Calculated properties

lutetium orthoaluminate (P2₁/m, monoclinic) by PBEsol → atomic volume 13 Å3/atom
rock-salt tin(II) selenide (Fm-3m, cubic), -1.5% uniaxial strain parallel to [111] by PET-OMat-S (machine-learned potential) → atomic volume 28 Å3/atom; vs measured: unstrained SnSe (Fm-3m): volume 27.27 Å³/atom (diffraction)
rock-salt strontia by AFQMC → atomic volume 17 Å3/atom; vs measured: volume 17.01 Å³/atom (diffraction)
Ga₂Al₂N₃Sb (Cm, monoclinic) by LDA → atomic volume 15 Å3/atom
CaZrHf₂O₇ (C2, monoclinic) by MACE-MPA-0 (machine-learned potential) → atomic volume 16 Å3/atom
MgLa₂TlN (P4/mmm, tetragonal) by optPBE-vdW → atomic volume 24 Å3/atom
CdZn₂STe₂ (I-4m2, tetragonal), -1.5% uniaxial strain parallel to [001] by MACE-MPA-0 (machine-learned potential) → atomic volume 28 Å3/atom
Cu₂GeS₂Te (Imm2, orthorhombic), P = 12 GPa by LDA → atomic volume 18 Å3/atom
RaTe₂ (C2/c, monoclinic) by AM05 → atomic volume 43 Å3/atom
CoPt₂Cu (P4/mmm, tetragonal) by SevenNet-0 (machine-learned potential) → atomic volume 14 Å3/atom
wurtzite CdO (P63mc) by r²SCAN → atomic volume 16 Å3/atom; vs measured: CdO (Fm-3m): volume 12.94 Å³/atom (diffraction)
BiSbSe2Te (P21/m) by r²SCAN+rVV10 → atomic volume 30 Å3/atom
HfSeTe (P3m1, trigonal), +3.6% uniaxial strain parallel to [11-20] by rVV10 → atomic volume 29 Å3/atom
ScSb₂S₄Br (C2/m, monoclinic) by r²SCAN → atomic volume 25 Å3/atom
WPtCd (P4/nmm, tetragonal), biaxially strained by -1.5% in the (001) plane by r²SCAN → atomic volume 17 Å3/atom
francium astatide (Pm-3m, cubic) by optB88-vdW → atomic volume 53 Å3/atom
Al₄NPAs₂ (P-42m, tetragonal) by PET-MAD-S 1.6 (machine-learned potential) → atomic volume 18 Å3/atom
PtTe (R-3m, rhombohedral) by HSE06+D3(BJ) → atomic volume 21 Å3/atom; vs measured: volume 22.65 Å³/atom (diffraction)
TiNbC (Cm, monoclinic) by HSE06 → atomic volume 13 Å3/atom
zinc(II) selenide (P3m1, trigonal), biaxially strained by +1% in the (0001) plane by Stillinger-Weber (force field) → atomic volume 23 Å3/atom; vs measured: unstrained ZnSe (F-43m): volume 22.55 Å³/atom (diffraction)
SrAu₂O₂ (I4₁/amd, tetragonal) by MACE-MPA-0 (machine-learned potential) → atomic volume 18 Å3/atom
ordered Al₀.₅Ga₀.₅Sb₀.₂₅As₀.₇₅ (Pmm2, orthorhombic) by GFN1-xTB (tight binding) → atomic volume 24 Å3/atom
GaInSSe (R3m) by MACE-MPA-0 (machine-learned potential) (remark: doubtful: it relaxed to a cell whose proportions differ from the given one's by over 8%) → atomic volume 24 Å3/atom
TaWMoP3 (Cm) by PET-MAD-S 1.6 (machine-learned potential) → atomic volume 15 Å3/atom
RbSiH₂ (C2, monoclinic) by MS0 → atomic volume 25 Å3/atom
TiFeCoIn (F-43m, cubic) by PET-OMAD-S (machine-learned potential) → atomic volume 13 Å3/atom
ScRhCu2 (P4/mmm) by HSE06 → atomic volume 14 Å3/atom
SrBi₂O₄ (C2/m, monoclinic), -2% uniaxial strain parallel to [001] by r²SCAN+D3(BJ) → atomic volume 18 Å3/atom
InGaO₃ II by PBEsol → atomic volume 12 Å3/atom; vs measured: volume 11.42 Å³/atom (diffraction)
ordered AlI₀.₅Br₀.₅ (C2/m, monoclinic) by r²SCAN+D3(BJ) → atomic volume 36 Å3/atom
Ta₂PtAl₃ (R-3m, rhombohedral) by HSE06 → atomic volume 15 Å3/atom
BaScAuTe₃ (P2₁/m, monoclinic) by PET-OMAD-S (machine-learned potential) → atomic volume 30 Å3/atom